Calculated properties

compound & space group & case & functional & remark & result & measured \\
\hline
Ni5SiB & Cc & - & r²SCAN & - & volume 10 Å³ per atom & - \\
triclinic Ba₇BiW₁₆O₄₈ (barium bismuth tungsten oxide) & P1 & - & r2SCAN+U & - & net magnetic moment 0.2 μB per atom & - \\
GdTeI & Pmmn & - & r2SCAN+rVV10 & - & elongation of the equilibrium shape 1.589; flatness of the equilibrium shape 3.24; share of the equilibrium shape on its main form of face 59 %; mean surface energy of the equilibrium shape 0.23 J/m²; formation energy of a 5 nm particle -1.516 eV per atom; sphericity of the equilibrium shape 0.67 & - \\
In15BSb16 & Cm & - & r2SCAN+rVV10 & - & formation energy -0.1 eV per atom & - \\
monoclinic SnGe₂₃O₄₈ & C2 & - & r2SCANh & - & volume 14 Å³ per atom & - \\
Cu2Au2Zn7 & C2/m & neutral Zn vacancy, Zn-rich & r²SCAN & - & formation energy 0.6 eV & - \\
CsCl-type VFe (110) surface & - & - & r²SCAN & - & adsorption energy of whole H2O in r2SCAN -0.68 eV & - \\
trigonal Sr₄Cr₃O₉ (strontium chromium oxide) & P3 & - & r²SCAN & - & volume 13 Å³ per atom & volume = 13.14 Å³/atom (diffraction) \\
sphalerite (ZnS) & - & - & HSE06+D3 & - & net magnetic moment 0.0 μB per atom & - \\
ilmenite-type CuVO₃ & R3̄ & - & HSE & - & calculated least direct gap 1.46 eV & - \\
orthorhombic ZrFeCo intermetallic & Imma & - & r²SCAN & - & shear modulus 68 GPa; Young's modulus 176 GPa & - \\
orthorhombic Si₂Se & Cmcm & - & r²SCAN & - & shear modulus 21 GPa; Young's modulus 50 GPa & - \\
monoclinic Nd₂ZnPtO₆ (neodymium zinc platinum oxide) & P2₁/c & - & HSE06 with spin-orbit coupling where it matters, at 300 K & without spin-orbit coupling & density-of-states mass of the electrons in HSE06 1.99 mₑ & - \\
hexagonal Hf₄NbN₅ (hafnium niobium nitride) & P6̄m2 & - & r²SCAN & - & formation energy -1.7 eV per atom & - \\
La3Bi2Te & Immm & (105) surface & r²SCAN & - & surface energy 0.6 J/m² & - \\
triclinic SrGeO₃ & P1̄ & - & HSE & - & calculated least direct gap 5.25 eV & SrGeO3 (cubic perovskite, Pm-3m): smallest direct gap = 3.5 eV \\